tetragonal Cs2HfClBr5 (I4mm) by hybrid DFT (HSE06) → calculated direct band gap 4.511 eV
orthorhombic PdCuPTe2 (Cmc2_1) by DFT-PBEsol → density of states N(E) averaged over approximately E_F ± 0.2 eV 0.356 states/eV per atom
AlSe, sheet, -1% biaxial strain in its plane by MACE-MPA-0 (machine-learned potential) → strain energy 1.668 meV/atom, avg. in-plane σ_2D (tension > 0) -0.912 N/m
orthorhombic Mg4SSe3 (Amm2), +3.6% isotropic strain within the (001) plane by DFT-PBEsol → mean atomic volume 25.5 Å³/atom
cubic CrAs2 (Pa-3) by PET-OMat-S (machine-learned potential) → E_f 0.05 eV per atom
cubic Cs2TlRhCl6 (Fm-3m) by hybrid DFT (HSE06) → E_f -1.44 eV per atom
cubic Fe6Ga2N (Fm-3m) by DFT-PBEsol → mean atomic volume 10.6 Å³/atom
orthorhombic YZn4In (Cmmm) by DFT (r2SCAN) → E_f -0.30 eV per atom
monoclinic Nb2NiPt (P2/m), under biaxial strain of +1.5% in the (001) plane, other dimensions fixed by DFT (r2SCAN) → density of states N(E) averaged over approximately E_F ± 0.2 eV 0.973 states/eV per atom, strain energy 10.01 meV/atom, average of the two in-plane principal stresses (tension taken as positive) 7.100 GPa
C5H5Br2N (Pca21), at 4.5 GPa by rVV10 → mean atomic volume 10.9 Å³/atom; vs experiment: C5H5Br2N (Pca21) at ambient pressure: volume = 13.59 Å³/atom (293 K, diffraction)
orthorhombic Hf2Pt3Cu3 (Pmmm) by MACE-MPA-0 (machine-learned potential) → mean atomic volume 15.3 Å³/atom
gamma-N, pressurized to 2 GPa by HSE06+D3 (remark: doubtful: two programs disagree under rVV10) → mean atomic volume 16.6 Å³/atom